Calculated properties

Q: What does PET-OMat-S+D3(BJ) (machine-learned potential) give for the Pᵢ⁰ defect in monoclinic InAl₃P₂As₂ (Pm) (vs. pure elements, 32 atoms/cell)?
A: The defect formation energy is 2.33 eV.

Q: What does r2SCAN give for the (112̄0) facet of rhombohedral SmTlSe₂ (R3̄m) (4.2 Å thick)?
A: The magnetization M is 1.25 μB per atom.

Task: estimate the HSE06 result for the V_Ta⁰ defect in tetragonal TiTa₂Mo₅ (I4/mmm) (32-atom host supercell).
Answer: density of states within about 0.4 eV of the Fermi energy 0.669 states/eV per atom

Q: What does HSE06 give for the (100) surface of ZnAlNO (Pca21) (11.0 Å film)?
A: The electron affinity χ is 3.17 eV.

Task: estimate the HSE06 result for the (001) facet of orthorhombic Sr₃Cu₂Ge₃ (Cmcm) (7.9 Å thick).
Answer: work function Φ 3.49 eV

Q: What does SCAN+rVV10 give for trigonal Cd₃Hg₃S₅Te (P3m1)?
A: The calculated HOMO-LUMO gap is 0.000 eV.

Q: What does SG4 give for tetragonal Ta₂MoZn₂ (P4/mbm)?
A: The density of states within about 0.4 eV of the Fermi energy is 0.633 states/eV per atom.

Task: estimate the HSE06 result for monoclinic FeSeS (P2₁/c).
Answer: minimum atomic pair distance r_min 2.267 Å

Task: estimate the MACE-MPA-0 (machine-learned potential) result for a neutral Ru vacancy in Ba3Ru2BiO9 (P-3m1) (30-atom cell, from the pure elements).
Answer: defect formation energy 2.87 eV

Task: estimate the BLYP result for the V_Au⁰ defect (site 3 of 3) in monoclinic Pd₃Au₂Al (C2/m) (36-atom host supercell).
Answer: density of states within about 0.4 eV of the Fermi energy 0.288 states/eV per atom

Q: What does r2SCAN give for rock-salt calcium oxide?
A: The cell volume per atom is 13.8 Å³/atom.
Experimentally, CaO (Fm-3m) has a volume of 13.97 Å³/atom (293 K, diffraction).

Task: estimate the HSE06 result for a neutral H interstitial in TiNb3C2N2 (R3m) (32-atom cell).
Answer: density of states within about 0.4 eV of the Fermi energy 0.234 states/eV per atom

Q: What does BLYP give for monoclinic Cu₂WO₅ (C2/m)?
A: The maximum atom-resolved spin moment is 0.013 Bohr magnetons.

Q: What does r2SCAN give for PdAg2F5 (C2/c) (remark: doubtful: it includes the strain energy of another functional's geometry)?
A: The formation energy from the elements is -1.37 eV/atom.

Task: estimate the HSE12s result for rhombohedral Mg₃Rh₃In (R3̄m).
Answer: second-order elastic constant C33 177.0 GPa, second-order elastic constant C44 66.86 GPa and ν_VRH 0.261

Q: What does rVV10 give for the P_Te defect (site 2 of 7) in trigonal HfPd₃Te₇Se (P3m1) (1/21 substitution)?
A: The density of states within about 0.4 eV of the Fermi energy is 0.484 states/eV per atom.

Q: What does r2SCAN+rVV10 give for the Mn_Sc defect in 3R-ScCuO₂ (1/13 substitution)?
A: The M_tot per cell is 4 Bohr magnetons and the maximum atom-resolved spin moment is 3.704 Bohr magnetons.

Q: What does r2SCAN give for rhombohedral Y₂Nb₁₆C₉ (R3m) (pair in the far arrangement)?
A: The lattice constant a is 9.527 Å, the unit-cell edge length c is 15.16 Å and the minimum distance between the two yttrium atoms is 5.095 Å.

Task: estimate the HISS result for the (101) facet of tetragonal gadolinium niobate (GdNbO₄) (I4₁/a) (14.2 Å thick).
Answer: magnetization M 1.17 μB per atom

Task: estimate the r2SCAN result for triclinic NiAsO₂ (P1) (remark: not the ground state).
Answer: maximum atom-resolved spin moment 1.616 Bohr magnetons

Task: estimate the PBEsol result for trigonal InAl₅P₃As₃ (P3m1).
Answer: density of states within about 0.4 eV of the Fermi energy 0.246 states/eV per atom

Q: What does optB88-vdW give for a neutral Ti vacancy in NaAu3TiTe4 (P-43m) (36-atom cell)?
A: The maximum atom-resolved spin moment is 0.000 Bohr magnetons.

Q: What does r2SCAN give for the (100) surface of ZrMnPt2 (I4/mmm) (8.0 Å film)?
A: The density of states within about 0.2 eV of the Fermi energy is 0.668 states/eV per atom, the DOS spin polarization near EF is -4.28 % and the maximum atom-resolved spin moment is 4.571 Bohr magnetons.

Q: What does HSE06 give for As substituting for Ag in AgAlS2 (P3m1) (1 in 9)?
A: The calculated max. energy gap near EF is 1.201 eV, the calculated HOMO-LUMO gap is 0.864 eV, the M_tot per cell is 2 Bohr magnetons and the maximum atom-resolved spin moment is 0.578 Bohr magnetons.
As measured, undoped AgAlS2 (I-42d) has a band gap of 3.19 eV (single crystal, 300 K, thermoreflectance).